| Formula | Space group | System | Method | Remark | Result | measured |
|---|---|---|---|---|---|---|
| In5Fe2Zr | I4/mmm | - | GGA-PBEsol | - | D(E) averaged from about 0.2 eV below to about 0.2 eV above EF 0.937 states/eV per atom; spin polarisation near the Fermi level -71.74 %; maximum site-projected spin moment 2.232 μB | - |
| MnPbNaH6 | F-43m | - | WC | - | lowest Γ-point phonon frequency excluding acoustic modes (imaginary reported as negative) 85.70 cm^-1 | - |
| SiSe2 (silicon diselenide) | P-3m1 | -3% [11-20] uniaxial strain | MACE-MPA-0+D3(BJ) (machine-learned potential) | - | V/N 20.4 Å³/atom | unstrained SiSe2 (Ibam): volume = 28.25 Å³/atom (diffraction) |
| SnSb2O6 | C2/c | -2.4% biaxial strain in the (001) plane | r²SCAN | doubtful: the gap is so narrow that the bands may be crossed or inverted | calculated smallest direct gap 0.024 eV | - |
| In4SiS4 | Cc | - | r²SCAN | - | calculated smallest direct gap 0.790 eV | - |
| Au2CdGeTe4 | Pmm2 | - | r²SCAN | - | theoretical density 7.128 g/cm^3; mean nearest-neighbour (NN) spacing 2.695 Å | - |
| Mg2SeS | Pmc21 | - | G0W0+BSE | - | reflectivity R(λ = 589 nm) 14.61 %; refractive index at a wavelength of 589 nm 2.238 | - |
| B20 ruthenium monosilicide | - | (111) biaxial strain, ε = -0.75% | HSE | - | length of lattice vector a 4.666 Å; theoretical density 8.444 g/cm^3; mean nearest-neighbour (NN) spacing 2.357 Å; min. Si–1NN distance 2.353 Å; longest Si–neighbour distance in the first coordination sphere 2.920 Å | unstrained RuSi (P213): a = 4.706 Å; unstrained RuSi (cubic, T^4, P213): density = 8.3 g/cm³ |